Computed values

Task: estimate the DFT-PBEsol result for PtZn₂Si [P6₃/mmc].
Answer: B0 148 GPa

Task: estimate the DFT (LDA) result for CaCoMnGe₂ [I4̄m2] ((001) in-plane biaxial strain of +1%).
Answer: electronic density of states near the Fermi level (within about 0.2 eV) 0.709 states/eV per atom, spin polarisation in the vicinity of the Fermi level -42.29 % and largest atomic spin magnetic moment 2.147 Bohr magnetons

Task: estimate the r2SCANh result for CsNaCdS₂ [I4̄m2].
Answer: computed band gap 2.80 eV

Task: estimate the CHGNet 0.3.0 (machine-learned potential) result for CoP [I41md] (remark: doubtful: it relaxed to a cell whose proportions differ from the given one's by over 8%).
Answer: volume 11.6 Å³ per atom
In the lab, CoP (Pnma) shows a volume of 11.66 Å³/atom (diffraction).

Q: What does DFT-r2SCAN give for Rb3LuBr4Cl2 [P-1]?
A: The maximum phonon frequency at Γ (simulation cell) is 251.0 1/cm and the ΔH_mix relative to Rb₃LuCl₆ (R3̄) and Rb₃LuBr₆ (R3̄) is -8.020 meV atom⁻¹.

Q: What does HSE06+D3 give for ordered In₀.₂₅Ga₀.₇₅Te₀.₇₅Se₀.₂₅ [P3m1] ((0001)-plane biaxial strain: +1.5%, cell clamped out of plane)?
A: The computed minimum direct band gap is 1.036 eV, the strain energy is 3.585 meV atom⁻¹ and the mean in-plane stress σ∥ (positive = tensile) is 1.543 GPa.

Q: What does PBEsol+SOC give for NaLuRuH₆ [F4̄3m]?
A: The computed band gap is 2.50 eV.

Task: estimate the rSCAN result for α-yttrium dicarbide ((001) in-plane biaxial strain of -1%).
Answer: volume 13.6 Å³ per atom
As measured, unstrained YC2 (I4/mmm) has a volume of 13.95 Å³/atom (diffraction).